Crystal	Space group	Case	expt.	Method	Volume [Å³/atom]
Ga<sub>2</sub>Pr<sub>2</sub>Ge	#63	-	-	r²SCAN	24
CeB<sub>2</sub>C	#166	-	volume = 11.85 Å³/atom (diffraction)	r²SCAN	12
V<sub>2</sub>Ga<sub>4</sub>O<sub>9</sub>	#12	-	-	r²SCAN	11
ZnLaSbO	#129	-	-	r²SCAN	21
CdMg<sub>2</sub>O<sub>3</sub>	#139	-	-	r2SCAN+rVV10	11
SnAlV<sub>6</sub>	#200	non-spin-polarized	-	r²SCAN	14
Sc<sub>2</sub>GeO<sub>5</sub>	#15	-	-	r²SCAN	12
KMgBO3	P213	-	volume = 13.30 Å³/atom (295 K, diffraction)	r²SCAN	13
CdCaSi<sub>2</sub>P<sub>4</sub>	#82	-	-	r2SCANh	22
GaS	#166	-	GaS (P63/mmc): volume = 21.57 Å³/atom (diffraction)	r2SCAN+D4	22
Cr<sub>4</sub>CdAgSe<sub>8</sub>	#216	-	-	r²SCAN	22
RhLi<sub>4</sub>H<sub>4</sub>	#87	-	volume = 9.18 Å³/atom (diffraction)	r²SCAN	9